Measurements on VB2 (P6/mmm) find a band gap of 0 eV (a metal, no gap). HSE06 predicts that AlB2-type VB2 (P6/mmm) has a calculated E_gap of 0.00 eV.

MS-B86bl predicts that CoRuZrSc (F-43m) (on the lattice of ScZrRuIr) has a calculated E_gap of 0.00 eV.

LDA predicts that BiAlCu2O6 (R3) has a calculated E_gap of 0.00 eV.

PBEsol+SOC gives Ag3Ni2 (R-3m) a calculated E_gap of 0.00 eV.

vdW-DF3-opt1 gives AlGa4YN6 (P3m1) a calculated E_gap of 1.81 eV.

optB86b-vdW predicts that Pd2NiNb3Ti6 (Cmmm) (+3.38% shear strain between [100] and [001]) has a calculated E_gap of 0.00 eV.

Hartree-Fock predicts that BSe (R-3m) (-2% biaxial strain in the (0001) plane) has a calculated E_gap of 9.28 eV.

Measurements on unstrained AlAs (zinc blende, F-43m) find a band gap of 2.2 eV (300 K). TASK gives zinc-blende AlAs (+0.5% biaxial strain in the (111) plane) a calculated E_gap of 2.41 eV.

SCAN0 predicts that MgCd3S3Se (P3m1) (-1.2% biaxial strain in the (0001) plane) has a calculated E_gap of 2.85 eV.

PBEsol gives Li8Cr (I4/mmm) a calculated E_gap of 0.00 eV.

HSE06 predicts that AlZn2Mo (P4/mmm) has a calculated E_gap of 0.00 eV.

sX-LDA predicts that PdTeSe (Pmn21) has a calculated E_gap of 0.00 eV.

Experimentally, CrCuO2 (R-3m) at ambient pressure has a band gap of 3.2 eV. PBEsol+DMFT gives CrCuO2 (Cmcm) (at 3 GPa) a calculated E_gap of 1.74 eV.

DD-r2SCANH gives AgScSeTe (R-3m) (at 1.5 GPa) a calculated E_gap of 1.67 eV.

PBEsol0 predicts that PdSrO3 (C2/m) has a calculated E_gap of 3.82 eV.

rVV10 gives SnHgCu2Se3Te (Cm) (-1.5% biaxial strain in the (010) plane, other dimensions held) a calculated E_gap of 0.00 eV.